Within r2SCAN, hexagonal Al2 Pt3 Y1 (space group P63/mmc, no. 194) is found to have a net magnetic moment of 0.0 μB per atom.
Within r2SCAN, orthorhombic As1 Co1 Zr1 (112) (space group Pnma, no. 62) is found to have a surface energy of 1.7 J/m².
triclinic Ba3 N8 O8 Si8 Sr1 (space group P1, no. 1) was studied in HSE06, where its volume equals 14 Å³ per atom. Measurements on Ba3 N8 O8 Si8 Sr1 (P1) find a volume of 13.40 Å³/atom (300 K, diffraction).
BeGeN2 (space group Pna21) (start: r²SCAN) was studied in GW (G0W0@r2SCAN), where its computed band gap equals 5.6 eV. Experiment gives BeGeN2 (Pmc21) a band gap of 4.9 eV (powder, diffuse reflectance).